Simulation summary

DFT-LDA gives Te2Se (P63mc, No. 186) (+1% strain applied along the [1-100] axis) an average volume per atom of 29 Å³/atom. optB88-vdW predicts that HfS2 (R-3m, No. 166) (at p = 1 GPa) has an average volume per atom of 22 Å³/atom. r²SCAN predicts that Nb2CuS5O (P1, No. 1) (+1.5% strain applied along the [010] axis) has an average volume per atom of 21 Å³/atom. HSE12s gives Pd2HfGe2 (I4/mmm) an average volume per atom of 17 Å³/atom. GGA-PBEsol gives BaLiSb (P-6m2, No. 187) an average volume per atom of 31 Å³/atom. Experimentally, BaLiSb (P63/mmc) has a volume of 31.22 Å³/atom (293 K, diffraction). GGA-PBEsol predicts that Ge3C (P-3m1) has an average volume per atom of 17 Å³/atom. HSE predicts that phenacite-type Ge3N4 has an average volume per atom of 12 Å³/atom. r²SCAN gives Pt4Cu (I4/m, No. 87) (under biaxial strain of -1.6% in the (001) plane) an average volume per atom of 15 Å³/atom. DFT-LDA predicts that InCdSbTe (R3m, No. 160) has an average volume per atom of 33 Å³/atom. MACE-MPA-0 (machine-learned potential) gives AuCo3FeTi (R3m, No. 160) an average volume per atom of 13 Å³/atom. HISS gives Ag2Cs2SeTe (P-6m2, No. 187) an average volume per atom of 35 Å³/atom. GGA-PBEsol predicts that NaRhCl6 (R-3) has an average volume per atom of 22 Å³/atom.